First-principles data

1. Cs2LiVS4 (cesium lithium vanadium sulfide) (Fddd, orthorhombic): PBEsol average volume per atom 29.7 Å^3/atom [measured: volume 29.98 Å³/atom (diffraction)]
2. Sc2AlN3 (scandium aluminum nitride) (Immm, orthorhombic), -0.5% isotropic strain within the (001) plane: PBEsol average volume per atom 10.2 Å^3/atom
3. ordered Ge0.2Si0.8C (I-4m2, tetragonal), [110] axis strained uniaxially by -2.4%: GFN1-xTB (tight binding) average volume per atom 11.4 Å^3/atom
4. Zr3Si5Ge8 (Pmm2, orthorhombic): PBE average volume per atom 23.9 Å^3/atom
5. Mo2HfCN2 (P3m1, trigonal): PBEsol average volume per atom 10.5 Å^3/atom
6. alpha-germanium nitride: PBE average volume per atom 12.8 Å^3/atom
7. Ru-Co compound RuCo (Pm-3m, cubic): PBE average volume per atom 12.5 Å^3/atom
8. gallium phosphide (GaP) (R-3m, rhombohedral), +0.5% isotropic strain within the (11-20) plane: PBEsol average volume per atom 20.3 Å^3/atom [measured: unstrained GaP (F-43m): volume 20.24 Å³/atom (diffraction)]
9. CdMgNF (P3m1, trigonal), P = 3 GPa: PBE+D3(BJ) average volume per atom 14.8 Å^3/atom
10. NaNCO (R3m, rhombohedral), [0001] axis strained uniaxially by +2.4%: r²SCAN average volume per atom 14.0 Å^3/atom [measured: unstrained NaNCO (R3m): volume 13.93 Å³/atom (diffraction)]
11. tantalum (Ta) (Im-3m, cubic): PBE average volume per atom 18.3 Å^3/atom [measured: volume 18.01 Å³/atom (diffraction)]
12. corundum-type gallium oxide, P = 3 GPa: PET-MAD-S 1.6 (machine-learned potential) average volume per atom 9.5 Å^3/atom [measured: Ga2O3 (C2/m) at ambient pressure: volume 10.44 Å³/atom (273 K, diffraction)]
13. 2H-silicon carbide, [0001] axis strained uniaxially by -0.5%: non-SCC DFTB (tight binding) average volume per atom 10.5 Å^3/atom [measured: unstrained SiC (P63mc): volume 10.34 Å³/atom (diffraction)]
14. Ni-Cu compound NiCu (Cmmm, orthorhombic), P = 12 GPa: WC average volume per atom 10.3 Å^3/atom
15. CuLaPS (P4/nmm, tetragonal): PBEsol average volume per atom 18.4 Å^3/atom
16. Ti-Ru-Ag compound TiRu2Ag (P4/mmm, tetragonal): PBEsol average volume per atom 14.7 Å^3/atom